First-principles data

According to r²SCAN, the Fe_Mn (q = 0) defect in NiFeMn (space group P3m1, no. 156) (cell size N_atoms = 27) (remark: doubtful: the cells may be in different spin or electronic states, so their differences needn't come from the stated change) has a DOS near E_F (about ±0.4 eV) of 0.890 states/eV per atom, a spin polarisation in the vicinity of the Fermi level of -25.57 %, a total spin moment per cell of 56.83 μB and a largest single-site spin moment (m_max) of 2.777 μB.
According to PBEsol, the C_N defect (next to 3 Mo and 3 Nb) in MoNb2TiN4 (space group P-3m1, no. 164) (with 6.25% carbon) has a DOS near E_F (about ±0.4 eV) of 0.392 states/eV per atom.
At the LDA level, Co (space group Fm-3m, no. 225) shows a DOS near E_F (about ±0.4 eV) of 1.292 states/eV per atom, a spin polarisation in the vicinity of the Fermi level of -42.66 % and a largest single-site spin moment (m_max) of 1.582 μB. In experiments on Co (cubic close-packed (fcc), nanocrystalline, Fm-3m), the ordered moment is 1.8 μB (film, 21.6 nm, for Co, 300 K, SQUID magnetometry).
At the r²SCAN level, the V_C (q = 0) defect in Hf2CN (space group R-3m, no. 166) (cell size N_atoms = 32) shows a DOS near E_F (about ±0.4 eV) of 0.224 states/eV per atom.
At the rSCAN level, the S_N defect in In3NPAs (space group P3m1, no. 156) (substituted fraction x = 1/4) shows a DOS near E_F (about ±0.4 eV) of 0.084 states/eV per atom.
At the r²SCAN+rVV10 level, the As_P defect (6-fold site) in CrTiP (space group P-62m, no. 189) (with 16.7% arsenic) shows a DOS near E_F (about ±0.4 eV) of 0.605 states/eV per atom.
According to LDA, the Bi_Cd defect in PbCdNa2 (space group F-43m, no. 216) (substituted fraction x = 1/8) has a DOS near E_F (about ±0.4 eV) of 0.288 states/eV per atom.
At the r²SCAN level, the V_Si (q = 0) defect (next to 2 Ni, 2 Ru and 6 Si) in Ni3RuSi8 (space group Cmmm, no. 65) (cell size N_atoms = 24) shows a DOS near E_F (about ±0.4 eV) of 0.263 states/eV per atom.
According to PBE, the Ni_Co defect (8-fold site) in Pt2Co5Fe3 (space group P4/mmm, no. 123) (substituted fraction x = 1/20) has a DOS near E_F (about ±0.4 eV) of 0.870 states/eV per atom, a spin polarisation in the vicinity of the Fermi level of -56.33 %, a total spin moment per cell of 71.03 μB and a largest single-site spin moment (m_max) of 2.787 μB.
According to LDA, the Bi_Pt defect in a sheet of PtSe2 (with 8.33% bismuth) has a DOS near E_F (about ±0.4 eV) of 0.094 states/eV per atom.
According to r²SCAN, In2SbBi (space group P4mm) (remark: doubtful) has a DOS near E_F (about ±0.4 eV) of 0.244 states/eV per atom.
According to PBEsol, the Zn_Pt defect in L12 Pt3Ni (space group Pm-3m, no. 221) (with 16.7% zinc) has a DOS near E_F (about ±0.4 eV) of 1.070 states/eV per atom, a spin polarisation in the vicinity of the Fermi level of -23.37 % and a largest single-site spin moment (m_max) of 0.622 μB.
According to PBEsol, the V_Th (q = 0) defect in GaTh2 (space group I4/mcm, no. 140) (cell size N_atoms = 24) has a DOS near E_F (about ±0.4 eV) of 1.135 states/eV per atom.
At the LDA level, MoSi3C4 (space group P3m1, no. 156) (remark: doubtful: the average over energy may be far from the value at the Fermi level itself, and can even change the other way) shows a DOS near E_F (about ±0.4 eV) of 0.237 states/eV per atom.
According to PBE+D3, AlLiPI (space group R3m, no. 160) has a DOS near E_F (about ±0.4 eV) of 0.185 states/eV per atom.
At the PBEsol level, the (110) surface of MoB (space group I41/amd) (4.4 Å film) shows a DOS near E_F (about ±0.4 eV) of 0.517 states/eV per atom.
According to r²SCAN+rVV10, the Zr_Ca defect in C15 Al2Ca (space group Fd-3m, no. 227) (with 6.25% zirconium) has a DOS near E_F (about ±0.4 eV) of 0.438 states/eV per atom.
According to PBE, the V_Re (q = 0) defect in ReWO6 (space group P4/mmm, no. 123) (cell size N_atoms = 32) (remark: doubtful) has a DOS near E_F (about ±0.4 eV) of 0.444 states/eV per atom.
According to optB88-vdW, the In_Si defect in fluorite-type CoSi2 (substituted fraction x = 1/16) has a DOS near E_F (about ±0.4 eV) of 0.391 states/eV per atom.
At the PW91 level, V4TaHf (space group R-3m, no. 166) (remark: doubtful) shows a DOS near E_F (about ±0.4 eV) of 1.457 states/eV per atom.
According to PBE, a neutral Nb vacancy in TiNbRu2 (space group Fm-3m) (32-atom cell) has a DOS near E_F (about ±0.4 eV) of 0.550 states/eV per atom.
According to LDA, the Bi_Se defect in SnZrS2Se2 (space group P2/m, no. 10) (substituted fraction x = 1/8) has a DOS near E_F (about ±0.4 eV) of 0.235 states/eV per atom.
At the LDA level, cubic Laves phase Co2Ta shows a DOS near E_F (about ±0.4 eV) of 1.482 states/eV per atom, a spin polarisation in the vicinity of the Fermi level of -5.86 % and a largest single-site spin moment (m_max) of 0.190 μB.
At the r²SCAN+rVV10 level, hcp Fe (remark: doubtful) shows a DOS near E_F (about ±0.4 eV) of 1.230 states/eV per atom.
According to PBE, the P_Se defect in pyrite-type PdSe2 (substituted fraction x = 1/16) has a DOS near E_F (about ±0.4 eV) of 0.557 states/eV per atom.
At the PBEsol level, Bi substituting for Sn in MgSnSb2 (space group R3m) (1 in 7) (remark: doubtful) shows a DOS near E_F (about ±0.4 eV) of 0.246 states/eV per atom.
According to PBEsol, a sheet of TaS2 (remark: doubtful) has a DOS near E_F (about ±0.4 eV) of 0.616 states/eV per atom.
At the WC level, Hf substituting for Sc in ScTaMo4 (space group F-43m) (1 in 4) shows a DOS near E_F (about ±0.4 eV) of 0.578 states/eV per atom.
According to LDA, In3YN4 (space group Pm-3m, no. 221) has a DOS near E_F (about ±0.4 eV) of 0.041 states/eV per atom.
At the r²SCAN level, VTaN2 (space group Pmm2, no. 25) shows a DOS near E_F (about ±0.4 eV) of 0.109 states/eV per atom.
According to PBEsol, the V_Ga (q = 0) defect (4-fold site) in Al2Ga2N3P (space group P3m1, no. 156) (cell size N_atoms = 32) (remark: doubtful) has a DOS near E_F (about ±0.4 eV) of 0.208 states/eV per atom.
According to PBE, the As_Si defect (site 2 of 7) in Pt8GeSi7 (space group Pm, no. 6) (with 14.3% arsenic) has a DOS near E_F (about ±0.4 eV) of 0.283 states/eV per atom.